crystal & space group & system & functional & result & experimental value \\
\hline
Ba$_2$ZrSnO$_6$ & P4/mmm & substitutional In on the Sn site (InSn), 1 in every 4 substituted & PBEsol & a-axis length 4.187 Å; c 8.321 Å; average distance from the dopant site to its 6 nearest neighbors 2.147 Å; change in average atomic volume 1.136 % & - \\
Ga$_3$AsP$_2$ & Cmc2$_1$ & - & PBEsol & a-axis length 11.64 Å; cell length b 6.724 Å; c 6.398 Å; theoretical density 4.589 g cm⁻³; mean nearest-neighbour (NN) spacing 2.367 Å; minimum atomic pair distance r$_{min}$ 2.352 Å & - \\
YSc7N8 & R-3m & - & PBE & a-axis length 3.231 Å; c 63.30 Å & - \\
Na$_2$Mn$_2$AsSb & P4mm & substitutional Zr on the Na site (ZrNa) (9-fold site), 1 in every 8 substituted & PBEsol & a-axis length 4.106 Å; c 7.119 Å; average distance from the dopant site to its 9 nearest neighbors 2.910 Å; change in average atomic volume -4.380 % & - \\
CdZn$_3$Se$_2$Te$_2$ & Pm & substitutional Cl on the Se site (ClSe) (next to 1 Cd and 3 Zn), 1 in every 8 substituted & r2SCAN & a-axis length 5.974 Å; cell length b 4.262 Å; c 8.599 Å; average distance from the dopant site to its 4 nearest neighbors 2.754 Å; change in average atomic volume 1.542 % & - \\
Sn2GeSe6 & P-3m1 & Sb substituting for Sn, 1 in 8 & r²SCAN+D3(BJ) & a-axis length 3.752 Å; c 18.59 Å; average distance from the dopant site to its 6 nearest neighbors 2.729 Å; change in average atomic volume 0.277 % & - \\
RhCuAl$_4$ & I422 & substitutional Cd on the Al site (CdAl), 1 in every 16 substituted & PBE & a-axis length 6.064 Å; c 5.102 Å; average distance from the dopant site to its 15 nearest neighbors 3.038 Å; change in average atomic volume 1.587 % & - \\
BiCuSeO & P4/nmm & - & r2SCAN & a-axis length 3.921 Å; c 9.026 Å & a = 3.926, c = 8.918 Å (ZrCuSiAs-type tetragonal, ceramic, 300 K, XRD Rietveld refinement) \\
Au2O3 & Fdd2 & - & r2SCAN & a-axis length 10.56 Å; cell length b 12.89 Å; c 3.902 Å; theoretical density 11.05 g cm⁻³; mean nearest-neighbour (NN) spacing 1.984 Å; minimum atomic pair distance r$_{min}$ 1.964 Å & a = 10.52, b = 12.827, c = 3.838 Å (diffraction, on the paper's own axes), density = 11.33 g/cm³ \\
BiSbSeTe$_2$ & P1 & - & PBE+D3(BJ) & a-axis length 4.242 Å; cell length b 7.323 Å; c 10.23 Å & - \\
KMo$_2$AgC$_2$ & P-6m2 & substitutional Pt on the Ag site (PtAg), 1 in every 4 substituted & PBE & a-axis length 3.156 Å; c 10.88 Å; average distance from the dopant site to its 12 nearest neighbors 3.015 Å; change in average atomic volume -1.202 % & - \\
GeSi7 & Cm & - & r2SCAN & a-axis length 12.82 Å; cell length b 3.869 Å; c 6.696 Å; lattice angle β of the conventional cell 100.0 ° & - \\
NaLiO$_8$Cl$_2$ & Amm2 & - & PBE & a-axis length 6.983 Å; cell length b 6.811 Å; c 6.920 Å; theoretical density 2.309 g cm⁻³; mean nearest-neighbour (NN) spacing 1.595 Å; minimum atomic pair distance r$_{min}$ 1.452 Å & - \\
Bi$_4$Se$_3$ & C2/m & - & PBE+D3(BJ) & a-axis length 7.354 Å; cell length b 4.292 Å; c 13.47 Å; theoretical density 8.538 g cm⁻³; mean nearest-neighbour (NN) spacing 2.959 Å; avg. distance from Se to its 3 NNs 2.956 Å & - \\
TaSTe & P-6m2 & - & PBE+D3(BJ) & a-axis length 3.374 Å; c 13.06 Å & - \\
Cd2SnSe3 & P-3m1 & - & PBE & a-axis length 4.142 Å; c 10.07 Å & - \\
Ta$_2$NbWAl$_{12}$ & Pmmm & substitutional Cd on the Al site (CdAl) (site 1 of 6), 1 in every 24 substituted & PBEsol & a-axis length 3.844 Å; cell length b 7.641 Å; c 8.473 Å; average distance from the dopant site to its 12 nearest neighbors 2.846 Å; change in average atomic volume 0.973 % & - \\
TaMoN$_2$ & P-3m1 & - & PBEsol & a-axis length 2.867 Å; c 5.740 Å; theoretical density 12.39 g cm⁻³; mean nearest-neighbour (NN) spacing 2.186 Å; minimum atomic pair distance r$_{min}$ 2.181 Å & - \\
ZnSe (zinc(II) selenide) & - & (10-10) film, thickness: approx. 10 Å & PBEsol & a-axis length 3.974 Å; cell length b 6.530 Å; mean nearest-neighbour (NN) spacing 2.390 Å; distance between the outermost atomic planes 8.460 Å & - \\
CaC2-II & C2/c & - & r2SCAN & a-axis length 6.606 Å; cell length b 4.172 Å; c 7.343 Å; theoretical density 2.196 g cm⁻³; mean nearest-neighbour (NN) spacing 1.692 Å; lattice angle β of the conventional cell 106.7 ° & a = 6.6, b = 4.19, c = 7.31 Å (83 K, on the paper's own axes), density = 2.17 g/cm³ (II, X-ray density) \\
BaSrHf2O6 & Cmmm & - & PBE & a-axis length 8.288 Å; cell length b 8.326 Å; c 4.176 Å; theoretical density 7.813 g cm⁻³; mean nearest-neighbour (NN) spacing 2.228 Å; avg. distance from Hf to its 6 NNs 2.088 Å & - \\
Pb$_3$ZrTi$_2$O$_9$ & Pm & - & r2SCAN & a-axis length 5.837 Å; cell length b 3.981 Å; c 8.984 Å & - \\
In$_2$GaAlSb$_4$ & Pmm2 & substitutional Sn on the Sb site (SnSb) (next to 2 Al and 2 In), 1 in every 16 substituted & PBEsol & a-axis length 4.468 Å; cell length b 8.898 Å; c 6.361 Å; average distance from the dopant site to its 4 nearest neighbors 2.703 Å; change in average atomic volume -0.071 % & - \\
vacancy-ordered double perovskite cesium hexachlorotellurate & - & - & PBE & a-axis length 10.84 Å; theoretical density 3.159 g cm⁻³; mean nearest-neighbour (NN) spacing 2.860 Å; avg. distance from Cs to its 12 NNs 3.835 Å & a = 10.45 Å (J1_1 (K2PtCl6 type)), density = 3.501 g/cm³ (K2PtCl6 type, 298 K, pycnometry in toluene) \\